Calculated properties

When cobalt digermanide in Cmce is calculated with HISS, the mean atomic volume is 13.6 Å3/atom.

We ran MACE-MPA-0 (machine-learned potential) on FeSi-type rhodium germanide and found that its mean atomic volume is 15.0 Å3/atom. In the lab, RhGe (Pnma) shows a volume of 15.01 Å³/atom (diffraction).

We ran SevenNet-l3i5 (machine-learned potential) on Ti₂CuAl₃ in P2/m and found that its mean atomic volume is 15.2 Å3/atom.

We ran HSE06 on EuSi2 in P6/mmm (remark: not the ground state; doubtful: it relaxed to a cell whose proportions differ from the given one's by over 8%) and found that its mean atomic volume is 21.1 Å3/atom. Experiment gives it a volume of 21.24 Å³/atom (diffraction).

When CaCuB in P-6m2 is calculated with LDA, the mean atomic volume is 15.1 Å3/atom.

We ran PET-OMAD-S+D3(BJ) (machine-learned potential) on W₄S₃Se₅ in P3m1 (-2.4% biaxial strain in the (0001) plane) and found that its mean atomic volume is 17.3 Å3/atom.

When Cs₂HgIBr₃ in Immm is calculated with PBEsol, the mean atomic volume is 41.4 Å3/atom.

We ran PET-OMAD-S (machine-learned potential) on Sn2GeSi in P3m1 (+1.5% biaxial strain in the (11-20) plane) and found that its mean atomic volume is 28.0 Å3/atom.

We ran PBEsol on Cs₂PtP₂ in Cmcm and found that its mean atomic volume is 30.9 Å3/atom.

We ran PBEsol on MgHgSn₂P₄ in I-4 (+1.6% uniaxial strain along [001]) and found that its mean atomic volume is 25.0 Å3/atom.

When Ir₂Si in P-62m is calculated with HSE06, the mean atomic volume is 13.7 Å3/atom.

When NiLi7 in Fm-3m is calculated with MS-B86bl, the mean atomic volume is 16.6 Å3/atom.